Q: What does r²SCAN give for the La-Ir-Al compound La2Ir3Al5 [Ibam, no. 72]?
A: The 450 nm reflectance is 44 %, the 550 nm reflectance is 43 %, the 633 nm reflectance is 47 % and the 650 nm reflectance is 47 %.

Task: estimate the r²SCAN result for BaTi4S8 (barium titanium sulfide) [R-3m, no. 166].
Answer: mean Bader effective charge Q_B of Ba 1.58 e, mean Bader effective charge Q_B of Ti 1.81 e and mean Bader effective charge Q_B of S -1.10 e

Task: estimate the r²SCAN result for the Ag-Au-Al compound AgAu5Al [P4/mmm, no. 123].
Answer: aluminum electric field gradient (V_zz) 0.47 ×10²¹ V/m², η_Q(Al) 0.00, absolute value of the nuclear quadrupole coupling constant of aluminum 1.67 MHz and highest Al NQR frequency 0.500 MHz

Task: estimate the HSE result for Pr2(I2O6)(IO3)4 [P21/c] (remark: 4f levels left out).
Answer: calculated lowest direct bandgap 4.92 eV, calculated E_g (with SOC) 4.83 eV and calculated direct band gap with SOC 4.83 eV

Q: What does r²SCAN give for the Sc-Ru-Ir compound Sc4Ru3Ir [I4/mmm, no. 139]?
A: The 11 component of the elastic stiffness tensor in Voigt notation is 244 GPa, the 12 component of the elastic stiffness tensor in Voigt notation is 136 GPa, the 13 component of the elastic stiffness tensor in Voigt notation is 98.6 GPa, the 33 component of the elastic stiffness tensor in Voigt notation is 278 GPa, the 44 component of the elastic stiffness tensor in Voigt notation is 54.1 GPa and the 66 component of the elastic stiffness tensor in Voigt notation is 92.8 GPa.

Q: What does r2SCAN+rVV10 give for La6SbAs2S3 [C2/m, no. 12]?
A: The unscreened Drude ħω_p is 3.56 eV, the lowest of the three principal unscreened plasma energies is 3.34 eV, the energy of the lowest plasmon mode is 1.42 eV, the width Δ(ħω) of the transparency band above the plasmon is 0.30 eV, the solar energy absorption of an opaque layer is 60 % and the light transmittance τ_v of a 10 nm layer is 59 %.

Task: estimate the r²SCAN result for Ca2ScGaS5 (calcium scandium gallium sulfide) [Cmc2_1, no. 36].
Answer: energy above the hull (EAH) 31 meV per atom, E_coh 4.78 eV per atom and mass density 3.11 g/cm^3

Task: estimate the r²SCAN result for the Y-Ir compound Y3Ir2 [P-3m1, no. 164].
Answer: unscreened Drude ħω_p 4.12 eV, lowest of the three principal unscreened plasma energies 3.63 eV, energy of the lowest plasmon mode 10.99 eV, solar energy absorption of an opaque layer 48 %, light transmittance τ_v of a 10 nm layer 23 % and energy width ΔE of the hyperbolic window 0.00 eV

Q: What does r²SCAN give for LaPtGe [I41md]?
A: The ⟨V_Bader⟩(La) is 21.8 Å3, the ⟨V_Bader⟩(Pt) is 26.7 Å3 and the ⟨V_Bader⟩(Ge) is 20.7 Å3.

Task: estimate the r2SCAN shifted to the HSE06 gap result for K2CmF6 [Immm, no. 71].
Answer: long-wavelength limit of the optical refractive index n_∞ 1.55, electronic dielectric constant 2.41, RI at 589 nm 1.59, static electronic birefringence 0.064, birefringence at 589 nm 0.063 and direct absorption onset at α = 1 μm⁻¹ 2.82 eV

Q: What does r2SCAN+U give for chromium orthophosphate [Pnma, no. 62]?
A: The maximum spin moment within an atomic sphere is 2.40 μB, the avg. spin splitting (VBM − 1 eV to VBM) is 0.016 eV, the mean spin splitting ⟨ΔE_s⟩ of the empty bands (lowest 1 eV) is 0.039 eV and the energy of the most stable non-altermagnetic spin configuration with respect to the most stable altermagnetic one is 0.5 meV per magnetic atom.
As measured, CrPO4 (Cmcm) has an ordered moment of 2.55 μB (for Cr, 5 K, powder neutron diffraction).

Q: What does r²SCAN give for SrCaAu2Ge2 [P-3m1]?
A: The maximum ρλ over the transport axes is 46.3 ×10⁻¹⁶ Ω m² and the degree of spin polarization of the current is -10 %.

Q: What does r²SCAN give for Sr2Ir2Al [C2/c]?
A: The ⟨V_Bader⟩(Sr) is 19.0 Å3, the ⟨V_Bader⟩(Ir) is 33.3 Å3 and the ⟨V_Bader⟩(Al) is 10.7 Å3.

Task: estimate the r²SCAN result for BaYAgS3 (barium yttrium silver sulfide) [Cmcm, no. 63].
Answer: dE_g/dP -23.6 meV/GPa, calculated band-gap deformation potential dE_g/d ln V 1.29 eV, calculated rate of change of the minimum vertical gap with the natural logarithm of volume 0.31 eV and bulk modulus 54.4 GPa

Q: What does r²SCAN give for Ra3In2MoO9 (radium indium molybdenum oxide) [P-3m1, no. 164]?
A: The nearest-neighbour bond length d(Mo–O) is 1.94 Å, the nearest-neighbour bond length d(In–O) is 2.10 Å and the nearest-neighbour bond length d(Ra–O) is 2.90 Å.

Q: What does r2SCAN shifted to the HSE06 gap give for Cs2LiIn3F12 [R-3m]?
A: The long-wavelength limit of the optical refractive index n_∞ is 1.45, the electronic dielectric constant is 2.11, the RI at 589 nm is 1.46, the static electronic birefringence is 0.023, the birefringence at 589 nm is 0.025 and the V-number is 77.